First-principles data

Task: estimate the DFT (PBEsol) result for caesium lead chloride (R3m).
Answer: cell volume per atom 35.5 Å³/atom
When CsPbCl3 (Pm-3m) is measured, the volume is 35.22 Å³/atom (diffraction).

Task: estimate the DFT (PBE) result for B20 cobalt monogermanide (P213).
Answer: cell volume per atom 12.5 Å³/atom

Q: What does DFT (PBE) give for Si2TiZr (Pmn21)?
A: The cell volume per atom is 16.4 Å³/atom.

Q: What does SevenNet-l3i5 (machine-learned potential) give for Al5GaSb6 (Pm)?
A: The cell volume per atom is 30.2 Å³/atom.

Task: estimate the PET-OMat-S (machine-learned potential) result for SnSi5 (P3m1).
Answer: cell volume per atom 22.7 Å³/atom

Q: What does PET-OMAD-S+D3(BJ) (machine-learned potential) give for As3Ga4In4P5 (Amm2)?
A: The cell volume per atom is 22.9 Å³/atom.

Q: What does MACE-MPA-0+D3(BJ) (machine-learned potential) give for chalcopyrite magnesium silicon nitride?
A: The cell volume per atom is 10.5 Å³/atom.

Task: estimate the DFT (PBE) result for AlF9FeGa (P3m1).
Answer: cell volume per atom 13.6 Å³/atom

Q: What does EAM (force field) give for TaW6 (Fmmm)?
A: The cell volume per atom is 16.1 Å³/atom.

Q: What does r2SCAN meta-GGA give for elemental cadmium (Fm-3m)?
A: The cell volume per atom is 21.8 Å³/atom.
In experiments on Cd (P63/mmc), the volume is 21.59 Å³/atom (diffraction).

Q: What does DFT (PBEsol) give for chalcopyrite magnesium silicon diphosphide (I-42d)?
A: The cell volume per atom is 20.7 Å³/atom.
As measured, it has a volume of 20.65 Å³/atom (diffraction).

Q: What does PET-MAD-S 1.6 (machine-learned potential) give for AlAs2Ga (P3m1)?
A: The cell volume per atom is 22.9 Å³/atom.

Q: What does DFT (PBE) give for MnFe2Ni (Pmmm) (remark: doubtful)?
A: The cell volume per atom is 11.3 Å³/atom.

Q: What does DFT (PBE) give for Al2As10Ga3In5 (Pm)?
A: The cell volume per atom is 26.6 Å³/atom.

Task: estimate the DFT (PBEsol) result for CN4Nb4 (I4/m).
Answer: cell volume per atom 11.3 Å³/atom

Q: What does r2SCAN meta-GGA give for Li4Zn4As3P (P-43m)?
A: The cell volume per atom is 16.7 Å³/atom.

Q: What does PET-OMat-S (machine-learned potential) give for InNaS2 (R-3m)?
A: The cell volume per atom is 21.6 Å³/atom.
Experiment gives it a volume of 20.76 Å³/atom (diffraction).

Q: What does PET-OMat-S (machine-learned potential) give for CdPb3Se2Sn2Te4 (Cmmm)?
A: The cell volume per atom is 31.8 Å³/atom.

Q: What does MACE-MPA-0 (machine-learned potential) give for AlAs4B3 (P-43m)?
A: The cell volume per atom is 16.0 Å³/atom.

Q: What does r2SCAN meta-GGA give for GeSi (P-6m2)?
A: The cell volume per atom is 21.3 Å³/atom.

Q: What does PET-OMat-S (machine-learned potential) give for AlN3Sc2 (Cmc21)?
A: The cell volume per atom is 12.5 Å³/atom.

Task: estimate the SevenNet-l3i5 (machine-learned potential) result for chalcopyrite magnesium silicon arsenide.
Answer: cell volume per atom 24.1 Å³/atom

Task: estimate the PBE+D3(BJ) result for tantalum(IV) telluride (R-3m).
Answer: cell volume per atom 25.9 Å³/atom
In the lab, TaTe2 (C2/m) shows a volume of 26.32 Å³/atom (diffraction).

Q: What does DFT (PBEsol) give for C3NbW2 (Cm)?
A: The cell volume per atom is 10.6 Å³/atom.

Task: estimate the MACE-MPA-0 (machine-learned potential) result for Bi2ClO4PSb2 (Cm).
Answer: cell volume per atom 19.4 Å³/atom

Task: estimate the MACE-MPA-0 (machine-learned potential) result for Si6VW2 (C2/m).
Answer: cell volume per atom 13.3 Å³/atom

Q: What does DFT (PBEsol) give for CaInPd2Sr (Cc)?
A: The cell volume per atom is 23.7 Å³/atom.

Task: estimate the PET-OMat-S (machine-learned potential) result for LaNiSi2 (Cmcm).
Answer: cell volume per atom 18.0 Å³/atom

Task: estimate the PET-OMAD-S+D3(BJ) (machine-learned potential) result for Br11ClCs4Pb4 (Pm).
Answer: cell volume per atom 34.0 Å³/atom

Q: What does DFT (PBEsol) give for GeO4Sn (Cmmm)?
A: The cell volume per atom is 10.8 Å³/atom.

Task: estimate the DFT (PBEsol) result for B2CoFeNi2 (Fmm2).
Answer: cell volume per atom 8.5 Å³/atom

Task: estimate the DFT (PBEsol) result for TiNbRu4Al2 (R-3m).
Answer: cell volume per atom 14.0 Å³/atom